First-principles data

formula, symmetry, case, method, remark, result, expt.
orthorhombic B₅N₄Sb, "Imm2, #44", -, r2SCAN+rVV10, -, DOS within ~0.2 eV of E_F 0.163 states/eV per atom, -
tetragonal HfPt₂Au, "P4/mmm, #123", -, optB88-vdW, -, DOS within ~0.2 eV of E_F 1.021 states/eV per atom; mean carrier speed at the Fermi energy 2.334 10⁵ m/s, -
cubic Cs₂RuZnC₆N₆, "Fm3̄m, #225", -, TASK, -, calculated bandgap energy 5.53 eV, -
Ba2RuInO6, Fm-3m, -, TASK, not the ground state, calculated bandgap energy 1.35 eV, -
monoclinic AgCNS, -, at a pressure of 16 GPa, LDA, -, V/N 12.4 Å³ per atom, "AgCNS (C2/c) at ambient pressure: volume = 18.00 Å³/atom (293 K, diffraction)"
LaPtSn, P-6m2, -2.4% biaxial strain in the (11-20) plane, WC, -, DOS within ~0.2 eV of E_F 0.491 states/eV per atom; mean carrier speed at the Fermi energy 4.381 10⁵ m/s, -
rhombohedral RbTlPb₂Cl₆, "R3, #146", -, PET-OMAD-S (machine-learned potential), -, formation enthalpy -1.30 eV per atom, -
monoclinic Mg₄SSeTe₂, "Cm, #8", -, HSEsol, -, Debye temperature derived from elastic moduli 232.9 K, -
monoclinic CdHgSeTe, "Pm, #6", -, LDA, -, V/N 30.1 Å³ per atom, -
trigonal CsKRb₂Te₂, "P3̄m1, #164", -, PBEsol, -, static ε_r 14.6, -
monoclinic Mg₂ZrS₃O, "Cm, #8", -, PBEsol, -, V/N 20.8 Å³ per atom, -
orthorhombic Sn₂GeSi₇, "Imm2, #44", -, PBEsol, -, V/N 22.8 Å³ per atom, -
tetragonal LaTi₂Si₂C, "P4/mmm, #123", -, LAK, -, DOS within ~0.2 eV of E_F 0.387 states/eV per atom, -
hexagonal VCrIr₃Fe₃, "P6̄m2, #187", -, PBEsol, doubtful, V/N 12.2 Å³ per atom, -
HgSc2Se2Te2, C2, +1.5% biaxial strain in the (001) plane, SevenNet-0 (machine-learned potential), -, total energy per atom referenced to zero strain 1.683 meV per atom; mean biaxial stress (tension positive) 0.515 GPa, -
orthorhombic In₂GaAlAs₄, "Amm2, #38", -, r2SCAN, without LO-TO splitting, ω_max(Γ) 342 cm⁻¹, -